Computed values

When BaO6PbZr2 (Pmm2, orthorhombic) is calculated with LDA, the electron effective mass is 0.65 m₀.
When BiGaO4 (P3_121, trigonal) (+3% (0001) biaxial strain) is calculated with HSE06@PBE, the calculated band gap is 2.39 eV.
We ran GW (G0W0@PBEsol) on stishovite (O2Si) (P4_2/mnm, tetragonal) (pressure: 2.5 GPa) and found that its calculated band gap is 8.34 eV. In the lab, O2Si (P42/mnm) at ambient pressure shows an optical gap of 8.75 eV (single crystal, 290 K, optical absorption threshold).
We ran PET-OMat-S (machine-learned potential) on CaSrTi2O6 (Amm2) and found that its V/N is 12.2 Å^3/atom.
When Si2VZr (R-3m, rhombohedral) is calculated with PBE, the density of states N(E) averaged over approximately E_F ± 0.2 eV is 0.842 states/eV per atom, the Fermi velocity averaged over the Fermi surface is 2.905 10⁵ m/s, the stiffness matrix element C11 is 201.1 GPa, the stiffness matrix element C12 is 86.37 GPa, the stiffness matrix element C13 is 123.3 GPa and the stiffness matrix element C33 is 96.58 GPa.
When Ge3Mo2Si5V2 (Amm2, orthorhombic) is calculated with RPBE (remark: doubtful: it includes the strain energy of another functional's geometry), the ΔE_f is -0.26 eV/atom.
We ran PBE+D3 on ordered Al0.5Ga0.5N (P4/mmm, tetragonal) (+1% strain along the [110] axis, no transverse cell relaxation) and found that its calculated band gap is 0.87 eV.
We ran Vashishta (force field) on InP ([110]–[001] shear strain: +3.6%) (remark: without LO-TO splitting) and found that its highest phonon wavenumber at q = 0 (without LO–TO splitting) is 323 cm^-1. When unstrained InP (zinc blende (B3), F-43m) is measured, the highest zone-centre phonon is 306.9 cm⁻¹ (confocal micro-Raman).
We ran GLLB-SC on Cu3NbS2Se2 (Cmm2, orthorhombic) (+0.5% (001) biaxial strain) and found that its harmonic average of the effective mass of holes over crystal directions is 0.662 m₀.
When h-Al2Ti (+2% uniaxial strain parallel to [010]) is calculated with PET-OMAD-S (machine-learned potential) (remark: without LO-TO splitting), the highest phonon wavenumber at q = 0 (without LO–TO splitting) is 343 cm^-1.
We ran rev-vdW-DF2 on NbSbI (P-6m2) and found that its ΔE_f is -0.20 eV/atom.
When a sheet of SnS2 (+1.5% biaxial strain in its plane) is calculated with PBEsol+D3(BJ), the lowest optical phonon frequency at Γ (imaginary shown as negative) is 197.6 cm^-1.